First-principles data

According to HSE06, BeCo2S4 (Fd-3m) (temperature: 300) has a HSE06 BTE lattice thermal conductivity κL in the best-conducting direction at 300 K of 53.32 W m⁻¹ K⁻¹, an average lattice thermal conductivity without isotope scattering at 300 K from the Boltzmann transport equation using HSE06 of 54.74 W m⁻¹ K⁻¹, a HSE06-BTE ratio of four-phonon to total scattering for heat-conducting modes at T = 300 K of 3.4 %, a Λ at κ_cum/κL = 0.5 (HSE06 phonon BTE, 300 K) of 190.7 nm, a 300 K lattice thermal conductivity (LTC) along a from the Peierls–Boltzmann equation using HSE06 of 53.32 W m⁻¹ K⁻¹ and a bb component of the lattice thermal conductivity tensor at 300 K (BTE with HSE06 force constants) of 53.32 W m⁻¹ K⁻¹. According to HSE06, Be2SeS (P3m1) (temperature: 300) has a HSE06 BTE lattice thermal conductivity κL in the best-conducting direction at 300 K of 84.78 W m⁻¹ K⁻¹, an average lattice thermal conductivity without isotope scattering at 300 K from the Boltzmann transport equation using HSE06 of 96.02 W m⁻¹ K⁻¹, a HSE06-BTE ratio of four-phonon to total scattering for heat-conducting modes at T = 300 K of 4.1 %, a Λ at κ_cum/κL = 0.5 (HSE06 phonon BTE, 300 K) of 192.1 nm, a 300 K lattice thermal conductivity (LTC) along a from the Peierls–Boltzmann equation using HSE06 of 84.78 W m⁻¹ K⁻¹ and a bb component of the lattice thermal conductivity tensor at 300 K (BTE with HSE06 force constants) of 84.78 W m⁻¹ K⁻¹. According to HSE06, NiTeO3 (nickel tellurite) (Pnma, orthorhombic) (temperature: 300) (remark: without scattering by spins) has a HSE06 BTE lattice thermal conductivity κL in the best-conducting direction at 300 K of 4.33 W m⁻¹ K⁻¹, an average lattice thermal conductivity without isotope scattering at 300 K from the Boltzmann transport equation using HSE06 of 4.07 W m⁻¹ K⁻¹, a 300 K lattice thermal conductivity (LTC) along a from the Peierls–Boltzmann equation using HSE06 of 3.96 W m⁻¹ K⁻¹, a bb component of the lattice thermal conductivity tensor at 300 K (BTE with HSE06 force constants) of 4.33 W m⁻¹ K⁻¹ and a HSE06 κph(300 K) along the crystallographic c axis from the Peierls–Boltzmann equation of 3.80 W m⁻¹ K⁻¹. According to HSE06, Ge2N4Si (P2_1/m, monoclinic) (temperature: 300) has a HSE06 BTE lattice thermal conductivity κL in the best-conducting direction at 300 K of 133.02 W m⁻¹ K⁻¹, an average lattice thermal conductivity without isotope scattering at 300 K from the Boltzmann transport equation using HSE06 of 92.05 W m⁻¹ K⁻¹, a HSE06-BTE ratio of four-phonon to total scattering for heat-conducting modes at T = 300 K of 3.0 %, a Λ at κ_cum/κL = 0.5 (HSE06 phonon BTE, 300 K) of 186.7 nm, a 300 K lattice thermal conductivity (LTC) along a from the Peierls–Boltzmann equation using HSE06 of 54.41 W m⁻¹ K⁻¹ and a bb component of the lattice thermal conductivity tensor at 300 K (BTE with HSE06 force constants) of 133.02 W m⁻¹ K⁻¹. At the HSE06 level, zinc-blende GaAs (F-43m) (temperature: 300) shows a HSE06 BTE lattice thermal conductivity κL in the best-conducting direction at 300 K of 45.07 W m⁻¹ K⁻¹, an average lattice thermal conductivity without isotope scattering at 300 K from the Boltzmann transport equation using HSE06 of 46.11 W m⁻¹ K⁻¹, a HSE06-BTE ratio of four-phonon to total scattering for heat-conducting modes at T = 300 K of 10.0 %, a Λ at κ_cum/κL = 0.5 (HSE06 phonon BTE, 300 K) of 214.3 nm, a 300 K lattice thermal conductivity (LTC) along a from the Peierls–Boltzmann equation using HSE06 of 45.07 W m⁻¹ K⁻¹ and a bb component of the lattice thermal conductivity tensor at 300 K (BTE with HSE06 force constants) of 45.07 W m⁻¹ K⁻¹. Measurements on it find a thermal conductivity of 45 W/(m K) (300 K). According to HSE06, rock-salt zinc(II) oxide has a HSE06 BTE lattice thermal conductivity κL in the best-conducting direction at 300 K of 10.03 W m⁻¹ K⁻¹. According to HSE06, BN (F-43m) (temperature: 300) has a HSE06 BTE lattice thermal conductivity κL in the best-conducting direction at 300 K of 971.23 W m⁻¹ K⁻¹, an average lattice thermal conductivity without isotope scattering at 300 K from the Boltzmann transport equation using HSE06 of 2141.72 W m⁻¹ K⁻¹, a HSE06-BTE ratio of four-phonon to total scattering for heat-conducting modes at T = 300 K of 0.5 %, a Λ at κ_cum/κL = 0.5 (HSE06 phonon BTE, 300 K) of 383.4 nm, a 300 K lattice thermal conductivity (LTC) along a from the Peierls–Boltzmann equation using HSE06 of 971.23 W m⁻¹ K⁻¹ and a bb component of the lattice thermal conductivity tensor at 300 K (BTE with HSE06 force constants) of 971.23 W m⁻¹ K⁻¹. In the lab, it shows a thermal conductivity of 760 W/(m K) (300 K). At the HSE06 level, Mg3Nb3O11Ta3 (P3m1, trigonal) (temperature: 300) shows a HSE06 BTE lattice thermal conductivity κL in the best-conducting direction at 300 K of 17.51 W m⁻¹ K⁻¹, an average lattice thermal conductivity without isotope scattering at 300 K from the Boltzmann transport equation using HSE06 of 15.98 W m⁻¹ K⁻¹, a HSE06-BTE ratio of four-phonon to total scattering for heat-conducting modes at T = 300 K of 1.4 %, a Λ at κ_cum/κL = 0.5 (HSE06 phonon BTE, 300 K) of 151.8 nm, a 300 K lattice thermal conductivity (LTC) along a from the Peierls–Boltzmann equation using HSE06 of 17.51 W m⁻¹ K⁻¹ and a bb component of the lattice thermal conductivity tensor at 300 K (BTE with HSE06 force constants) of 17.51 W m⁻¹ K⁻¹. At the HSE06 level, Cu4GeO4 (I4_1/a, tetragonal) (temperature: 300) shows a HSE06 BTE lattice thermal conductivity κL in the best-conducting direction at 300 K of 5.62 W m⁻¹ K⁻¹, an average lattice thermal conductivity without isotope scattering at 300 K from the Boltzmann transport equation using HSE06 of 4.14 W m⁻¹ K⁻¹, a HSE06-BTE ratio of four-phonon to total scattering for heat-conducting modes at T = 300 K of 15.6 %, a Λ at κ_cum/κL = 0.5 (HSE06 phonon BTE, 300 K) of 27.6 nm, a 300 K lattice thermal conductivity (LTC) along a from the Peierls–Boltzmann equation using HSE06 of 5.62 W m⁻¹ K⁻¹ and a bb component of the lattice thermal conductivity tensor at 300 K (BTE with HSE06 force constants) of 5.62 W m⁻¹ K⁻¹. According to HSE06, GeSi3 (R-3m, rhombohedral) has a HSE06 BTE lattice thermal conductivity κL in the best-conducting direction at 300 K of 75.63 W m⁻¹ K⁻¹. According to HSE06, CaMg2P2 (P-3m1) (temperature: 300) has a HSE06 BTE lattice thermal conductivity κL in the best-conducting direction at 300 K of 8.40 W m⁻¹ K⁻¹, an average lattice thermal conductivity without isotope scattering at 300 K from the Boltzmann transport equation using HSE06 of 8.25 W m⁻¹ K⁻¹, a HSE06-BTE ratio of four-phonon to total scattering for heat-conducting modes at T = 300 K of 5.5 %, a Λ at κ_cum/κL = 0.5 (HSE06 phonon BTE, 300 K) of 28.9 nm, a 300 K lattice thermal conductivity (LTC) along a from the Peierls–Boltzmann equation using HSE06 of 8.40 W m⁻¹ K⁻¹ and a bb component of the lattice thermal conductivity tensor at 300 K (BTE with HSE06 force constants) of 8.40 W m⁻¹ K⁻¹. At the HSE06 level, Ba2LaTaO6 (P21/c) (temperature: 300) shows a HSE06 BTE lattice thermal conductivity κL in the best-conducting direction at 300 K of 1.15 W m⁻¹ K⁻¹, an average lattice thermal conductivity without isotope scattering at 300 K from the Boltzmann transport equation using HSE06 of 1.13 W m⁻¹ K⁻¹, a HSE06-BTE ratio of four-phonon to total scattering for heat-conducting modes at T = 300 K of 21.3 %, a Λ at κ_cum/κL = 0.5 (HSE06 phonon BTE, 300 K) of 1.5 nm, a 300 K lattice thermal conductivity (LTC) along a from the Peierls–Boltzmann equation using HSE06 of 1.15 W m⁻¹ K⁻¹ and a bb component of the lattice thermal conductivity tensor at 300 K (BTE with HSE06 force constants) of 1.15 W m⁻¹ K⁻¹. At the HSE06 level, Hf2N3O2Ta (Cmcm, orthorhombic) (temperature: 300, grain: 20) shows a HSE06 BTE lattice thermal conductivity κL in the best-conducting direction at 300 K of 17.59 W m⁻¹ K⁻¹, an average lattice thermal conductivity without isotope scattering at 300 K from the Boltzmann transport equation using HSE06 of 15.20 W m⁻¹ K⁻¹, a HSE06-BTE ratio of four-phonon to total scattering for heat-conducting modes at T = 300 K of 5.5 %, a Λ at κ_cum/κL = 0.5 (HSE06 phonon BTE, 300 K) of 81.6 nm, a 300 K lattice thermal conductivity (LTC) along a from the Peierls–Boltzmann equation using HSE06 of 16.56 W m⁻¹ K⁻¹ and a bb component of the lattice thermal conductivity tensor at 300 K (BTE with HSE06 force constants) of 11.31 W m⁻¹ K⁻¹. At the HSE06 level, O2RbSc (P6_3/mmc, hexagonal) (temperature: 300) shows a HSE06 BTE lattice thermal conductivity κL in the best-conducting direction at 300 K of 9.42 W m⁻¹ K⁻¹, an average lattice thermal conductivity without isotope scattering at 300 K from the Boltzmann transport equation using HSE06 of 8.57 W m⁻¹ K⁻¹, a HSE06-BTE ratio of four-phonon to total scattering for heat-conducting modes at T = 300 K of 9.0 %, a Λ at κ_cum/κL = 0.5 (HSE06 phonon BTE, 300 K) of 16.1 nm, a 300 K lattice thermal conductivity (LTC) along a from the Peierls–Boltzmann equation using HSE06 of 9.42 W m⁻¹ K⁻¹ and a bb component of the lattice thermal conductivity tensor at 300 K (BTE with HSE06 force constants) of 9.42 W m⁻¹ K⁻¹. According to HSE06, SrPbLa2Ni2Ru2O12 (R3) (temperature: 300) (remark: without scattering by spins) has a HSE06 BTE lattice thermal conductivity κL in the best-conducting direction at 300 K of 1.14 W m⁻¹ K⁻¹, an average lattice thermal conductivity without isotope scattering at 300 K from the Boltzmann transport equation using HSE06 of 1.11 W m⁻¹ K⁻¹, a 300 K lattice thermal conductivity (LTC) along a from the Peierls–Boltzmann equation using HSE06 of 1.14 W m⁻¹ K⁻¹, a bb component of the lattice thermal conductivity tensor at 300 K (BTE with HSE06 force constants) of 1.14 W m⁻¹ K⁻¹ and a HSE06 κph(300 K) along the crystallographic c axis from the Peierls–Boltzmann equation of 1.03 W m⁻¹ K⁻¹. According to HSE06, Ga3KP4Zn (P3m1, trigonal) (temperature: 300) has a HSE06 BTE lattice thermal conductivity κL in the best-conducting direction at 300 K of 14.67 W m⁻¹ K⁻¹, an average lattice thermal conductivity without isotope scattering at 300 K from the Boltzmann transport equation using HSE06 of 11.04 W m⁻¹ K⁻¹, a HSE06-BTE ratio of four-phonon to total scattering for heat-conducting modes at T = 300 K of 11.3 %, a Λ at κ_cum/κL = 0.5 (HSE06 phonon BTE, 300 K) of 44.5 nm, a 300 K lattice thermal conductivity (LTC) along a from the Peierls–Boltzmann equation using HSE06 of 14.67 W m⁻¹ K⁻¹ and a bb component of the lattice thermal conductivity tensor at 300 K (BTE with HSE06 force constants) of 14.67 W m⁻¹ K⁻¹.